PBE predicts that W3N8 (Cmmm) (-0.5% biaxial strain in the (100) plane) has a distance from W to its farthest first-shell neighbor of 2.253 Å and a (100) out-of-plane strain of 0.268 %.
PBE gives a sheet of BSb (+1.2% biaxial strain in its plane) a ΔE vs. the undeformed cell of 6.486 meV/atom and a mean in-plane 2D stress (positive = tensile) of 1.426 N/m.
PBE gives Al6Cu5Ag (Pmmm, No. 47) a cell volume per atom of 14.2 Å3/atom.
vdW-DF-cx gives HfTaSi2 (P2_1/m, No. 11) (constrained to the ZrHfSi2 lattice) a mean density of states in a window of roughly ±0.2 eV centred on EF of 0.462 states/eV per atom.
PBEsol gives SiCO4 (Cc, No. 9) a formation enthalpy of -1.90 eV/atom.
PBE gives argutite (GeO2) a cell volume per atom of 9.6 Å3/atom. When GeO2 (P42/mnm) is measured, the volume is 9.20 Å³/atom (diffraction).
HSE06@PBE predicts that ordered GeS0.125Se0.875 (Pm, No. 6) (uniaxial ε_[010] = +2.4%, ε⊥ = 0) has a calculated Eg^dir of 1.497 eV.
PBE gives In2AlAs3 (P3m1) a cell volume per atom of 27.7 Å3/atom.
r2SCAN predicts that Re2BiCsO8 (P-3m1, No. 164) (+3% isotropic strain within the (0001) plane) has a (0001) out-of-plane strain of -3.333 %.
GFN1-xTB (tight binding) gives GeSi2 (I-4m2) (+2% uniaxial strain along [001]) a hole effective mass mh* harmonically averaged over directions of 0.241 mₑ, a ΔE vs. the undeformed cell of 2.331 meV/atom and a tension-positive uniaxial stress of 1.665 GPa.
SevenNet-l3i5 (machine-learned potential) gives Na3AsS4 (P-43m, No. 215) a bulk elastic modulus of 5 GPa.
r2SCAN predicts that TaTi2ZrSi8 (Pmm2, No. 25) has a mean density of states in a window of roughly ±0.4 eV centred on EF of 0.334 states/eV per atom.
PBEsol gives In2Fe3 (R-3m, No. 166) (+1% biaxial strain in (0001), no Poisson relaxation) a mean density of states in a window of roughly ±0.2 eV centred on EF of 0.868 states/eV per atom, a spin polarisation of the electronic states near the Fermi level of -49.21 %, a maximum local spin moment of 2.065 Bohr magnetons, a ΔE vs. the undeformed cell of 2.509 meV/atom and an average of the two in-plane principal stresses (tension taken as positive) of 2.627 GPa.
revPBE+D3(BJ) gives Al2PAs (R3m) (at 1.5 GPa) a cell volume per atom of 20.5 Å3/atom.
MACE-MPA-0 (machine-learned potential) gives ZnPtZr2 (P4mm, No. 99) a formation enthalpy of -0.55 eV/atom.
MACE-MPA-0+D3(BJ) (machine-learned potential) gives ordered InGa0.5Al0.5O3 (R3, No. 146) (+3% uniaxial strain parallel to [0001]) a ΔE vs. the undeformed cell of 6.286 meV/atom and a tension-positive uniaxial stress of 6.232 GPa.